Zn₂PCl (P3m1) / PBE0 / calculated bandgap 0.98 eV
LiCdAuSn (F4̄3m), fixed LiInAuSn cell / r²SCAN+D3(BJ) / calculated bandgap 0.00 eV
Sr₂AlSbO₆ (Fm3̄m), [110] axis strained by +2.25%, remaining dimensions unchanged / LAK / calculated bandgap 2.96 eV
ZnRh2O4 (Fd-3m) / HSE06@PBE / calculated bandgap 2.65 eV; vs expt.: band gap 2.1 eV (normal spinel, approximate; ligand-field gap)
Sb₂Se₂Te (R3̄m), +3% biaxial (0001) strain at constant perpendicular cell length / HSE06@PBE / calculated bandgap 0.57 eV
ZnIn₂SiO₆ (I4/m) / PBE0@PBE (remark: doubtful: the step to a band edge, which was taken from another method's bands, may not hold here) / calculated bandgap 2.85 eV
cubic RbCdF3 (Pm-3m) / DFT (PBEsol) / calculated bandgap 3.05 eV
Ba₃Sn₂O₇ (I4/mmm) / HSE06 hybrid DFT / calculated bandgap 3.16 eV
high quartz (silica), +3% biaxial (0001) strain at constant perpendicular cell length / HSE06@PBE / calculated bandgap 7.15 eV; vs expt.: unstrained SiO2 (quartz, P3121): band gap 9.0 eV (approximate)
In₂Ga₃AlAs₆ (P1), (001)-plane biaxial strain: +2.4% / DFT (PBEsol) (remark: doubtful: it relaxed to a cell whose proportions differ from the given one's by over 8%) / calculated bandgap 0.04 eV
PbCuSe₂ (P4/mmm) / r2SCAN meta-GGA / calculated bandgap 0.00 eV
ZnSiO₃ (zinc metasilicate) (R32) / PBE0@PBE / calculated bandgap 6.03 eV
MoWO6 (P4mm), +2.25% biaxial strain in the (001) plane / HSE06@PBE / calculated bandgap 1.75 eV
cubic perovskite SrNbO₃ / PW91 / calculated bandgap 0.00 eV
ZrTiO₄ (zirconium titanate) (I4̄m2), -0.5% strain applied along the [110] axis / DFT (PBEsol) / calculated bandgap 2.24 eV; vs expt.: unstrained ZrTiO4 (alloy, Pbcn): band gap 3.65 eV (diffuse reflectance at room temperature)
In2GaAlO6 (P-6m2) / DFT-LDA / calculated bandgap 1.77 eV
Zn4Te3S (Cm), +3% uniaxial strain along [010] / HSE06@PBE / calculated bandgap 1.40 eV
Cu₃TeS₃Cl (R3m) / HSEsol / calculated bandgap 1.67 eV
CuAu-ordered InGaP₂ (P4̄m2) / GW (G0W0 from PBE) / calculated bandgap 1.34 eV; vs expt.: Ga0.5In0.5P (alloy, F-43m): band gap 1.85 eV (direct)
Pb6SSe3Te2 (Pm) / DFT (PBEsol) / calculated bandgap 0.32 eV
CuInO₂ (copper indium oxide) (P3m1) / HSEsol / calculated bandgap 0.00 eV
SnCdTiTe₄ (R3m) / rVV10 / calculated bandgap 0.00 eV
CdSiCS (P3m1), -1.5% uniaxial strain along [0001], other dimensions held / DFT (PBEsol) / calculated bandgap 0.70 eV
Hf₂PtNiSi₂ (P2₁/m), fixed Ti₂PtNiSi₂ cell / DFT (PBEsol) / calculated bandgap 0.00 eV
In₂AsSb (P3m1), +1.5% strain applied along the [0001] axis / HSE03 / calculated bandgap 0.00 eV; vs expt.: InAs0.50Sb0.50 (alloy, zinc blende, F-43m): band gap 0.11 eV (film, 5 K, magneto-infrared transmission)
PtNi₃GeSi₃ (Pm), +2% biaxial (001) strain at constant perpendicular cell length / DFT (PBE) / calculated bandgap 0.00 eV
Pb2HfTiO6 (Pmm2), +0.5% biaxial strain in the (100) plane / DFT (PBE) / calculated bandgap 2.37 eV
CaZn₃S₄ (Amm2) / HSE06@PBE / calculated bandgap 3.03 eV
VMnFe₄ (P6̄m2), +3% biaxial (0001) strain at constant perpendicular cell length / WC (remark: doubtful) / calculated bandgap 0.00 eV
Ga₅AlP₆ (Cm), -2% strain applied along the [010] axis / HSE06@PBE / calculated bandgap 2.16 eV
Cd₄ZnSeS₄ (Cm), +1.2% strain applied along the [010] axis / HSE06@PBE / calculated bandgap 1.98 eV
rutile (titanium dioxide), (001)-plane biaxial strain: +2.4% / GW (G0W0 from PBE) / calculated bandgap 3.20 eV; vs expt.: unstrained TiO2 (rutile, P42/mnm): band gap 3.02 eV (direct)